CdGeP2 chalcopyrite: theory against experiment

### Hole mobility at 300 K
| source | value | notes |
|---|---|---|
| experiment | 25 cm²/(V s) | 295 K |
| AMSET without the carriers' screening of phonons (r²SCAN's bands fitted to HSE06's, with spin-orbit coupling) | 400 cm²/(V s) | calculated |

### Electronic dielectric constant
| source | value | notes |
|---|---|---|
| experiment | 9.85 | chalcopyrite |
| PBE0 | 9.58 | calculated |
| HSEsol | 9.98 | calculated |
| PBE+D3 | 12.4 | calculated |
| r²SCAN shifted to the HSE06 gap | 10.1 | calculated |
| PBE | 13 | calculated |
| HSE06 | 9.85 | calculated |
| revPBE+D3 | 11.8 | calculated |
| r²SCAN, on the r²SCAN+D4 structure | 10.7 | calculated |
| LDA | 13 | calculated |
| r²SCANh | 9.96 | calculated |
| r²SCAN+D3 | 10.7 | calculated |
| PBEsol | 12.9 | calculated |
| r2SCAN | 10.8 | calculated |
| r²SCAN+rVV10 with independent particles and HSE06's gap | 10.08 | calculated |